Calculated properties

As measured, GaP (F-43m) has a volume of 20.24 Å³/atom (diffraction). zinc-blende GaP (space group F-43m) was studied in PBE+D3, where its volume equals 20.8 Å³ per atom.

Within PBEsol, In<sub>4</sub>AuPdSb<sub>4</sub> (space group C222, no. 21) is found to have a volume of 24.3 Å³ per atom.

Within GFN1-xTB (tight binding), Al2GaAs3 (space group P1) is found to have a volume of 22.4 Å³ per atom.

Al<sub>2</sub>InScO<sub>6</sub> (space group R3, no. 146) was studied in LDA, where its volume equals 9.7 Å³ per atom.

ordered Al<sub>0.8</sub>Ga<sub>0.2</sub>As (space group Cm, no. 8) was studied in GFN1-xTB (tight binding), where its volume equals 22.1 Å³ per atom.

zircon-type ScAsO4 (space group I41/amd) was studied in optB88-vdW, where its volume equals 11.9 Å³ per atom.

Within SevenNet-l3i5 (machine-learned potential), pyrochlore yttrium zirconate is found to have a volume of 13.6 Å³ per atom.

Experiment gives K2O (Fm-3m) a volume of 22.22 Å³/atom (diffraction). antifluorite potassium oxide was studied in MACE-MPA-0 (machine-learned potential), where its volume equals 23.0 Å³ per atom.